DFT-PBEsol gives MgTe in F$\bar{4}$3m (+6.75% shear deformation between [001] and [110]) a frequency of the lowest Γ-point optical mode (negative values denote imaginary frequencies) of 238.0 1/cm, an orientationally averaged electronic relative permittivity ε$_{r}$,∞ of 5.687 and a zero-frequency electronic refractive index (directional average) of 2.385.

DFT (r2SCAN) gives HfOs$_{4}$Pt in F$\bar{4}$3m a volume per atom of 16.0 Å3/atom.

DD-r2SCANH gives zircon-type LuO$_{4}$V in I4$_{1}$/amd a calculated direct band gap of 5.429 eV. Measurements on it find a band gap of 3.87 eV (luminescence excitation spectra).

DFT (LDA) gives KCa2TaO5 in Immm a volume per atom of 13.8 Å3/atom.

hybrid DFT (HSE06) predicts that AlCdLaY in F$\bar{4}$3m (in the MgLaYAl lattice) (remark: without LO-TO splitting) has a top zone-centre optical mode of 203 1/cm.

HSEsol gives Al7PSb6 in I-4m2 a calculated electronic band gap of 1.43 eV.

DFT (r2SCAN) predicts that La$_{2}$Mg in P4/mmm has a ΔH$_{f}$ of -0.07 eV atom⁻¹.

PET-MAD-S 1.6 (machine-learned potential) predicts that BaCuYSe3 in P21/m (remark: without LO-TO splitting) has a top zone-centre optical mode of 210 1/cm.

SevenNet-0 (machine-learned potential) predicts that Li$_{4}$NbO$_{12}$Ta$_{3}$ in Im$\bar{3}$m has a VRH shear modulus G of 89.18 GPa, a VRH Young's modulus of 232.2 GPa, a single-crystal elastic constant C11 of 418.0 GPa, a single-crystal elastic constant C12 of 83.68 GPa, a single-crystal elastic constant C44 of 56.93 GPa and a Poisson's ratio (Voigt–Reuss–Hill average) of 0.302.

PBEsol+DMFT predicts that Sc4Fe3Ru in Im-3m has a highest long-lived on-site d-electron moment in the paramagnetic (PM) phase of 0.887 μ_B, an instantaneous d-shell moment (maximum over sites) of 1.887 μ_B and a quasiparticle mass enhancement factor m*/m$_{b}$ of 1.773.

DFT-PBEsol predicts that B$_{2}$S$_{2}$Ti$_{3}$Zr in P3m1 has a single-crystal elastic constant C33 of 322.5 GPa, a single-crystal elastic constant C44 of 149.6 GPa, a Poisson's ratio (Voigt–Reuss–Hill average) of 0.213, a polycrystalline longitudinal sound velocity of 8.052 km/s, a transverse acoustic velocity v$_{T}$ in polycrystalline form of 4.865 km/s and a Debye temperature from elastic constants of 669.9 K.

hybrid DFT (HSE06) gives CGe$_{2}$ in I4$_{1}$/amd an electronic density of states near the Fermi level (within about 0.2 eV) of 0.057 states/eV per atom.

DFT-PBEsol gives Ga$_{4}$PtRu$_{2}$ in I4/mmm a K$_{0}$ of 179 GPa.

DFT (r2SCAN) gives Ag$_{2}$SSnTe$_{3}$Zn in Cm (remark: doubtful: the gap is so narrow that the bands may be crossed or inverted) a calculated direct band gap of 0.076 eV.

DFT (r2SCAN) gives Ni$_{2}$PdSc$_{9}$ in Immm a volume per atom of 20.4 Å3/atom.

PET-MAD-S 1.6 (machine-learned potential) predicts that F$_{6}$HfLiRb in P312 has a single-crystal elastic constant C44 of 14.35 GPa, a Poisson's ratio (Voigt–Reuss–Hill average) of 0.301, a polycrystalline longitudinal sound velocity of 3.325 km/s, a transverse acoustic velocity v$_{T}$ in polycrystalline form of 1.775 km/s and a Debye temperature from elastic constants of 229.7 K.

DFT (r2SCAN) predicts that O$_{4}$VY in I4$_{1}$/amd ((001) biaxial strain, ε$_{∥}$ = -4.5%, ε$_{⊥}$ = 0) has a mean nearest-neighbour distance of 1.765 Å, a minimum first-shell distance around Y of 2.179 Å and a distance from Y to its farthest first-shell neighbor of 2.412 Å.

DFT-PBEsol gives Mg2Sb2O7 in C2/m a calculated electronic band gap of 2.23 eV.

HSE12 predicts that Cs4Ca2Te3S in Cm has a calculated electronic band gap of 3.23 eV.

DFT-PBEsol predicts that BeZn2 in I4/mmm has a ΔH$_{f}$ of 0.14 eV atom⁻¹.

hybrid DFT (HSE06) predicts that GeNiTi in P4/nmm (remark: doubtful: it includes the strain energy of another functional's geometry) has a ΔH$_{f}$ of -0.67 eV atom⁻¹.

rVV10 gives AsGa$_{3}$Se$_{3}$Te$_{3}$ in R3m a ΔH$_{f}$ of -0.21 eV atom⁻¹.

r2SCAN+D3(BJ) gives alpha-cristobalite O$_{2}$Si in P4$_{1}$2$_{1}$2 a volume per atom of 13.6 Å3/atom. Experiment gives it a volume of 14.36 Å³/atom (301 K, diffraction).

vdW-DF-cx gives B$_{4}$HfY in Immm (remark: doubtful: it includes the strain energy of another functional's geometry) a ΔH$_{f}$ of -0.85 eV atom⁻¹.